crystal & symmetry & case & method & remark & calculated band gap Eg [eV] & expt. \\
\hline
tetragonal Ta4GaB & P4/mcc & (110) surface plane, 8.5 Å film & HSE12 & - & 0.00 & - \\
monoclinic Sr4Mg2Bi3P & Cm & - & DD-r2SCANH & - & 1.17 & - \\
monoclinic Sr3Au4Cu2 & C2/m & - & optB88-vdW & - & 0.00 & - \\
cubic PtPS & P2_13 & - & HSEsol+SOC & - & 0.00 & - \\
tetragonal Nb4Mo & I4/m & (100) surface plane, 10.9 Å film & optB88-vdW & - & 0.00 & - \\
cubic ordered Ca3Si0.5Ge0.5O & Fm-3m & - & HSE12s & - & 0.47 & Ca3Si0.5Ge0.5O (alloy, Pnma): band gap = 0.84 eV (diffuse reflectance) \\
HfSeTe & P-3m1 & sheet, 2 layers & r2SCAN+rVV10 & - & 0.16 & - \\
YZnGa3 & - & slab model of the (100) surface, about 8 Å thick & HSE06 & - & 0.00 & - \\
CoAs2O6 & P-31m & (10-11) surface, 12.1 Å film & HISS & not the ground state & 5.09 & - \\
monoclinic Hf3TaS2Se6 & P2/m & - & rev-vdW-DF2 & - & 0.00 & - \\
orthorhombic HfPdAu2 & Pmmn & - & HSE06 & - & 0.00 & - \\
triclinic BeZn2Hg2Te5 & P1 & - & HSEsol & - & 1.44 & - \\
hexagonal CsIrS2 & P6_3/mmc & - & HSE06 & - & 2.25 & - \\
orthorhombic TlO4Cl & Pnma & - & optB86b-vdW & - & 4.75 & - \\
orthorhombic Cs2SnBrI3 & Immm & (100) surface plane, 11.5 Å film & PBEsol & - & 1.30 & - \\
tetragonal SrScSb & P4/nmm & (100) surface plane, 4.5 Å film & HSE06 & - & 0.27 & - \\
orthorhombic YSO & Cmce & (110) surface plane, 10.2 Å film & HSE06 & - & 2.76 & - \\
WAlO4 & Pmmm & - & HSE06 & - & 0.00 & - \\
orthorhombic Sr2PdCuAs4 & Amm2 & (110) surface plane, 7.9 Å film & HSE06 & - & 0.00 & - \\
tetragonal CaAu4Ag2 & I4/mmm & - & r2SCAN+SOC & - & 0.00 & - \\
Zn2PCl & I-42d & - & PBE0-1/3 & - & 4.10 & - \\
C1b MnRhSb & - & (110) surface plane, 10.6 Å film & PBEsol+DMFT & - & 0.00 & - \\
Sc2RuZn4 & P4/nmm & (100) surface, 13.4 Å film & HSE06 & - & 0.00 & - \\
orthorhombic Ti4CdAg & Pmmn & - & HSE06 & - & 0.00 & - \\
triclinic ordered CuInTe0.5Se0.5S & P1 & - & vdW-DF2 & - & 0.00 & - \\
hexagonal AuBi & P6_3/mmc & (10-10) surface plane, 15.9 Å film & HSE06 & - & 0.00 & - \\
4H-PbI2 & - & - & r2SCAN+D3(BJ) & - & 2.66 & PbI2 (P63mc): band gap = 2.44 eV (nanostructure, 27 nm, band-edge photoluminescence peak wavelength) \\
trigonal SrZn2P2 & P-3m1 & (11-20) surface plane, 6.1 Å film & PBEsol & - & 0.79 & bulk SrZn2P2 (P-3m1): band gap = 1.7 eV (powder, diffuse reflectance) \\
orthorhombic EuMgAl3 & F222 & - & SCAN+rVV10 & - & 0.00 & - \\
K2NiF4-type Ca2GeO4 & I4/mmm & - & HSE06 & - & 5.11 & - \\
Mg5SSe4 & Immm & (010) surface, 8.1 Å film & PBEsol & - & 1.84 & - \\
Cu3AgCd2Ge2S2Te6 & P1 & - & HSE06 & - & 0.79 & - \\